First-principles data

TaWMoIr [F-43m] by GGA-PBEsol → bulk modulus B 295 GPa
zinc-blende beryllium selenide [F-43m], -2.4% axial strain in the [110] direction by GGA-PBEsol → bulk modulus B 84 GPa [lab value: unstrained BeSe (F-43m): bulk modulus = 92.2 GPa]
Al (aluminum), pressure: 10 GPa by GGA-PBE → bulk modulus B 121 GPa [lab value: Al (Fm-3m) at ambient pressure: bulk modulus = 70 GPa]
Ru (ruthenium), pressure: 3 GPa by PET-OMAD-S (machine-learned potential) → bulk modulus B 338 GPa [lab value: Ru (hcp, P63/mmc): bulk modulus = 319.1 GPa (powder, 300 K, XRD compression curve to 151 GPa)]
rock-salt strontium telluride by GGA-PBEsol → bulk modulus B 36 GPa [lab value: bulk modulus = 40 GPa (powder, high-pressure X-ray diffraction)]
InScN2 [P3m1] by GGA-PBE → bulk modulus B 130 GPa
Mo [Im-3m] by GGA-PBEsol → bulk modulus B 281 GPa [lab value: bulk modulus = 273 GPa (bcc, 298 K)]
chalcopyrite cadmium germanium arsenide by PET-OMAD-S (machine-learned potential) → bulk modulus B 59 GPa [lab value: bulk modulus = 70 GPa]
ordered Si0.5Ge0.25Sn0.25 [P-4m2], (001) plane strained biaxially by -1.5% by GGA-PBEsol → bulk modulus B 76 GPa
2H-SnS2 [P-3m1], -0.5% biaxial strain in the (0001) plane by PBE+D3(BJ) → bulk modulus B 37 GPa [lab value: unstrained SnS2 (P-3m1): bulk modulus = 27.9 GPa]
AlIn2P2As [I-4m2] by GFN1-xTB (tight binding) → bulk modulus B 66 GPa
CsAu (cesium auride) [Pm-3m] by PET-OMAD-S (machine-learned potential) → bulk modulus B 15 GPa
rhombohedral germanium telluride, (0001) plane strained biaxially by +1% by GGA-PBEsol → bulk modulus B 42 GPa [lab value: unstrained GeTe (R3m): bulk modulus = 49.9 GPa]
AlBNP [P3m1], -1% uniaxial strain along [1-100] by GGA-PBEsol → bulk modulus B 176 GPa
Heusler SnNi2Li by r²SCAN → bulk modulus B 124 GPa
Al2RhIr [P4/mmm], 1/1 superlattice by GGA-PBEsol → bulk modulus B 229 GPa
B1 lead sulfide by PET-OMAD-S (machine-learned potential) → bulk modulus B 53 GPa [lab value: bulk modulus = 62 GPa (cubic, polycrystal, 293 K)]
W [Im-3m] by GGA-PBEsol → bulk modulus B 329 GPa [lab value: bulk modulus = 310 GPa (bcc, 298 K)]
HfPd2Al [Fm-3m], on the lattice of HfCu2Al by GGA-PBEsol → bulk modulus B 272 GPa
TaP (tantalum phosphide) [P-6m2] by GGA-PBEsol → bulk modulus B 216 GPa [lab value: TaP (I41md): bulk modulus = 225 GPa (synchrotron XRD in a diamond anvil cell)]
TaNbMo2 [Cmm2] by GGA-PBEsol → bulk modulus B 234 GPa
Cd3Se2Te [P-3m1] by GGA-PBEsol → bulk modulus B 66 GPa
cubic boron arsenide [F-43m] by GGA-PBEsol → bulk modulus B 141 GPa [lab value: bulk modulus = 148 GPa (zinc blende)]
rock-salt silver chloride [Fm-3m] by PET-OMAD-S (machine-learned potential) → bulk modulus B 53 GPa [lab value: bulk modulus = 44 GPa]
ordered GaP0.25As0.75 [P-43m] by PET-OMAD-S (machine-learned potential) → bulk modulus B 67 GPa
body-centered cubic vanadium, pressure: 6 GPa by GGA-PBEsol → bulk modulus B 220 GPa [lab value: V (Im-3m) at ambient pressure: bulk modulus = 162 GPa]
ordered Mg0.5Zn0.5S0.5Se0.5 [P3m1] by GGA-PBEsol → bulk modulus B 60 GPa
Zr2CP [P-3m1] by r²SCAN → bulk modulus B 171 GPa
AlB2-type magnesium diboride by LDA → bulk modulus B 161 GPa [lab value: bulk modulus = 151 GPa]
Ti2CO [R-3m] by r²SCAN → bulk modulus B 238 GPa
Ga3Sr3Si2GeH3 [R3] by GGA-PBEsol → bulk modulus B 54 GPa
RuZrNbC [P-6m2] by GGA-PBEsol → bulk modulus B 222 GPa